Simulation summary

- AuNiPdSn in P3m1, under biaxial strain of +2.4% in the (112̄0) plane, other dimensions fixed: PBE calculated bandgap 0.00 eV
- In₃Ga₅Se₈, 2D slab, ε_biax = -2% in plane: HSE06@PBE calculated minimum direct band gap 3.085 eV
- YScGaN₃ in Imm2: PBEsol effective mass of electrons 0.34 m₀
- HfZrSi2O8 in I-4m2, -2% biaxial strain in the (110) plane: MACE-MPA-0 (machine-learned potential) total energy per atom referenced to zero strain 9.278 meV per atom, mean biaxial stress (tension positive) -6.663 GPa
- In₂TeSe in R3m: LDA single-crystal elastic constant C44 10.94 GPa
- Pb₂BiTaO₆ in P4/mmm: SevenNet-0 (machine-learned potential) cell volume per atom 15.7 Å^3/atom
- MnPS₃ (manganese thiophosphate) in C2/m, +0.5% (001) biaxial strain: rev-vdW-DF2 maximum local spin moment 4.165 Bohr magnetons, total energy per atom referenced to zero strain 0.328 meV per atom, mean biaxial stress (tension positive) 0.642 GPa [measured: unstrained MnPS3 (monoclinic layered, antiferromagnetic, C2/m): ordered moment 4.43 μB (for Mn, neutron powder diffraction)]
- Ag₃As (trisilver arsenide) in Pmm2, under biaxial strain of +2% in the (001) plane, other dimensions fixed: r2SCAN mean distance to the closest neighbouring atom 2.912 Å, minimum first-shell coordination distance d_min of As 2.903 Å, maximum distance from As to its first-shell neighbors 3.048 Å
- Ag₂ZnSiO₄ in P3̄m1: LDA (remark: doubtful: it includes the strain energy of another functional's geometry) formation energy per atom -1.18 eV atom⁻¹
- LiC in Immm: PBEsol lattice parameter along the a axis 3.588 Å, cell parameter along the b axis 4.832 Å, unit-cell edge length c 5.341 Å, density ρ 1.360 g cm⁻³, mean distance to the closest neighbouring atom 1.727 Å [measured: a = 3.652, b = 4.831, c = 5.434 Å (diffraction, on the paper's own axes), density 1.3 g/cm³ (orthorhombic)]
- PdCoSi in P6̄2m: LDA formation energy per atom -0.58 eV atom⁻¹
- 6H-SiC in P63mc, -1% biaxial strain in the (10-10) plane: GFN1-xTB (tight binding) hole conductivity effective mass (directional harmonic mean) 0.865 m₀ [measured: unstrained SiC (6H, P63mc): hole mass 1 m_e]